- CaK4NaNi6O12 [P1], temperature: 300: Boltzmann equation in PET-OMat, on a structure that the potential relaxed and DFT didn't (remark: without scattering by spins) lattice thermal conductivity along b at 300 K by the Boltzmann equation in a learned potential 1.10 W/(m K), lattice thermal conductivity along c at 300 K by the Boltzmann equation in a learned potential 4.16 W/(m K)
- SrIr2O6 (strontium iridium oxide) [P-31m], temperature: 300: Boltzmann equation in PET-OMat, on a structure that the potential relaxed and DFT didn't (remark: without scattering by spins) lattice thermal conductivity along b at 300 K by the Boltzmann equation in a learned potential 9.18 W/(m K), lattice thermal conductivity along c at 300 K by the Boltzmann equation in a learned potential 2.81 W/(m K)
- GdBiTi2O7 (gadolinium bismuth titanium oxide) [P21], temperature: 300: Boltzmann equation in PET-OMat, on a structure that the potential relaxed and DFT didn't (remark: without scattering by spins) lattice thermal conductivity along b at 300 K by the Boltzmann equation in a learned potential 1.07 W/(m K), lattice thermal conductivity along c at 300 K by the Boltzmann equation in a learned potential 0.92 W/(m K)
- wurtzite InN, temperature: 300: Boltzmann equation in PET-MAD, on a structure that the potential relaxed and DFT didn't (remark: without scattering by electrons) lattice thermal conductivity along b at 300 K by the Boltzmann equation in a learned potential 103.44 W/(m K), lattice thermal conductivity along c at 300 K by the Boltzmann equation in a learned potential 123.67 W/(m K); vs experiment: thermal conductivity = 120 W/(m K) (295 K)
- Ru-Nb-In compound Ru2NbIn [Fm-3m], temperature: 300: Boltzmann equation in PET-MAD, on a structure that the potential relaxed and DFT didn't (remark: without scattering by electrons) lattice thermal conductivity along b at 300 K by the Boltzmann equation in a learned potential 18.58 W/(m K), lattice thermal conductivity along c at 300 K by the Boltzmann equation in a learned potential 18.58 W/(m K)
- VF2 (vanadium fluoride) [Pa-3], temperature: 300: Boltzmann equation in PET-OMat, on a structure that the potential relaxed and DFT didn't (remark: without scattering by spins) lattice thermal conductivity along b at 300 K by the Boltzmann equation in a learned potential 13.29 W/(m K), lattice thermal conductivity along c at 300 K by the Boltzmann equation in a learned potential 13.29 W/(m K)
- K3Ni5O10 (potassium nickel oxide) [Cm], temperature: 300: Boltzmann equation in PET-OMat, on a structure that the potential relaxed and DFT didn't (remark: without scattering by spins) lattice thermal conductivity along b at 300 K by the Boltzmann equation in a learned potential 3.53 W/(m K), lattice thermal conductivity along c at 300 K by the Boltzmann equation in a learned potential 0.88 W/(m K)
- CuPdO2 [Pmna], temperature: 300: Boltzmann equation in PET-OMat, on a structure that the potential relaxed and DFT didn't (remark: without scattering by spins) lattice thermal conductivity along b at 300 K by the Boltzmann equation in a learned potential 30.23 W/(m K), lattice thermal conductivity along c at 300 K by the Boltzmann equation in a learned potential 36.01 W/(m K)
- Sr3Cu4O8 (strontium copper oxide) [P21/c], temperature: 300: Boltzmann equation in PET-OMat, on a structure that the potential relaxed and DFT didn't (remark: without scattering by spins) lattice thermal conductivity along b at 300 K by the Boltzmann equation in a learned potential 1.48 W/(m K), lattice thermal conductivity along c at 300 K by the Boltzmann equation in a learned potential 3.91 W/(m K)
- Mg4NiO5 [R-3m], temperature: 300: Boltzmann equation in PET-OMat, on a structure that the potential relaxed and DFT didn't (remark: without scattering by spins) lattice thermal conductivity along b at 300 K by the Boltzmann equation in a learned potential 19.13 W/(m K), lattice thermal conductivity along c at 300 K by the Boltzmann equation in a learned potential 12.69 W/(m K)
- FeAl(BO3)2 [R-3], temperature: 300, grain: 20: Boltzmann equation in PET-OMat, on a structure that the potential relaxed and DFT didn't (remark: without scattering by spins) lattice thermal conductivity along b at 300 K by the Boltzmann equation in a learned potential 19.15 W/(m K), lattice thermal conductivity along c at 300 K by the Boltzmann equation in a learned potential 17.69 W/(m K), mean lattice thermal conductivity in grains of 20 nm at 300 K by the Boltzmann equation in a learned potential 7.17 W/(m K)
- Gd2CdO4 [Fd-3m], temperature: 300: Boltzmann equation in PET-OMat, on a structure that the potential relaxed and DFT didn't (remark: without scattering by spins) lattice thermal conductivity along b at 300 K by the Boltzmann equation in a learned potential 5.90 W/(m K), lattice thermal conductivity along c at 300 K by the Boltzmann equation in a learned potential 5.90 W/(m K)
- HfTe5 (hafnium telluride) [Cmcm], temperature: 300: Boltzmann equation in PET-MAD, on a structure that the potential relaxed and DFT didn't (remark: without scattering by electrons) lattice thermal conductivity along b at 300 K by the Boltzmann equation in a learned potential 0.26 W/(m K), lattice thermal conductivity along c at 300 K by the Boltzmann equation in a learned potential 1.45 W/(m K); vs experiment: thermal conductivity = 0.41 W/(m K) (single crystal, along b, 295 K, time-domain thermoreflectance)
- B2GeNiO6 [R-3], temperature: 300: Boltzmann equation in PET-OMat, on a structure that the potential relaxed and DFT didn't (remark: without scattering by spins) lattice thermal conductivity along b at 300 K by the Boltzmann equation in a learned potential 17.18 W/(m K), lattice thermal conductivity along c at 300 K by the Boltzmann equation in a learned potential 12.98 W/(m K)
- B2Be6S [Immm], temperature: 300, grain: 20: Boltzmann equation in PET-MAD, on a structure that the potential relaxed and DFT didn't (remark: without scattering by electrons; metallic, and in good metals electrons carry most of the heat; the lattice part leaves out scattering by electrons, so may be too high) lattice thermal conductivity along b at 300 K by the Boltzmann equation in a learned potential 8.02 W/(m K), lattice thermal conductivity along c at 300 K by the Boltzmann equation in a learned potential 9.55 W/(m K), mean lattice thermal conductivity in grains of 20 nm at 300 K by the Boltzmann equation in a learned potential 4.98 W/(m K)
- GdCuO2 [R-3m], temperature: 300: Boltzmann equation in PET-OMat, on a structure that the potential relaxed and DFT didn't (remark: without scattering by spins) lattice thermal conductivity along b at 300 K by the Boltzmann equation in a learned potential 13.08 W/(m K), lattice thermal conductivity along c at 300 K by the Boltzmann equation in a learned potential 17.32 W/(m K)
- Tl2VO3 (thallium vanadium oxide) [Pm], temperature: 300: Boltzmann equation in PET-OMat, on a structure that the potential relaxed and DFT didn't (remark: without scattering by spins) lattice thermal conductivity along b at 300 K by the Boltzmann equation in a learned potential 1.17 W/(m K), lattice thermal conductivity along c at 300 K by the Boltzmann equation in a learned potential 0.67 W/(m K)
- AlCrF6 (aluminum chromium fluoride) [R-3], temperature: 300: Boltzmann equation in PET-OMat, on a structure that the potential relaxed and DFT didn't (remark: without scattering by spins) lattice thermal conductivity along b at 300 K by the Boltzmann equation in a learned potential 8.96 W/(m K), lattice thermal conductivity along c at 300 K by the Boltzmann equation in a learned potential 13.41 W/(m K)
- Mg7NiO8 [R-3m], temperature: 300: Boltzmann equation in PET-OMat, on a structure that the potential relaxed and DFT didn't (remark: without scattering by spins) lattice thermal conductivity along b at 300 K by the Boltzmann equation in a learned potential 22.13 W/(m K), lattice thermal conductivity along c at 300 K by the Boltzmann equation in a learned potential 13.89 W/(m K)
- KMn2FeO6 (potassium manganese iron oxide) [C2/m], temperature: 300: Boltzmann equation in PET-OMat, on a structure that the potential relaxed and DFT didn't (remark: without scattering by spins) lattice thermal conductivity along b at 300 K by the Boltzmann equation in a learned potential 27.36 W/(m K), lattice thermal conductivity along c at 300 K by the Boltzmann equation in a learned potential 3.36 W/(m K)
- RuBe4Si [F-43m], temperature: 300: Boltzmann equation in PET-MAD, on a structure that the potential relaxed and DFT didn't (remark: without scattering by electrons) lattice thermal conductivity along b at 300 K by the Boltzmann equation in a learned potential 19.57 W/(m K), lattice thermal conductivity along c at 300 K by the Boltzmann equation in a learned potential 19.57 W/(m K)
- NiPd4O5 (nickel palladium oxide) [P42/m], temperature: 300: Boltzmann equation in PET-OMat, on a structure that the potential relaxed and DFT didn't (remark: without scattering by spins) lattice thermal conductivity along b at 300 K by the Boltzmann equation in a learned potential 40.22 W/(m K), lattice thermal conductivity along c at 300 K by the Boltzmann equation in a learned potential 47.76 W/(m K)
- YReB2 (yttrium rhenium boride) [Pnma], temperature: 300: Boltzmann equation in PET-MAD, on a structure that the potential relaxed and DFT didn't (remark: without scattering by electrons; metallic, and in good metals electrons carry most of the heat; the lattice part leaves out scattering by electrons, so may be too high) lattice thermal conductivity along b at 300 K by the Boltzmann equation in a learned potential 22.14 W/(m K), lattice thermal conductivity along c at 300 K by the Boltzmann equation in a learned potential 21.76 W/(m K)
- MgNiO2 (magnesium nickel oxide) [P4/mmm], temperature: 300, grain: 20: Boltzmann equation in PET-OMat, on a structure that the potential relaxed and DFT didn't (remark: without scattering by spins) lattice thermal conductivity along b at 300 K by the Boltzmann equation in a learned potential 34.03 W/(m K), lattice thermal conductivity along c at 300 K by the Boltzmann equation in a learned potential 30.88 W/(m K), mean lattice thermal conductivity in grains of 20 nm at 300 K by the Boltzmann equation in a learned potential 9.19 W/(m K)
- AlGdO3 perovskite [Pnma], temperature: 300: Boltzmann equation in PET-OMat, on a structure that the potential relaxed and DFT didn't (remark: without scattering by spins) lattice thermal conductivity along b at 300 K by the Boltzmann equation in a learned potential 7.42 W/(m K), lattice thermal conductivity along c at 300 K by the Boltzmann equation in a learned potential 8.76 W/(m K)
- Mg3Ni2Mn3O8 (magnesium nickel manganese oxide) [R-3m], temperature: 300: Boltzmann equation in PET-OMat, on a structure that the potential relaxed and DFT didn't (remark: without scattering by spins) lattice thermal conductivity along b at 300 K by the Boltzmann equation in a learned potential 10.03 W/(m K), lattice thermal conductivity along c at 300 K by the Boltzmann equation in a learned potential 9.74 W/(m K)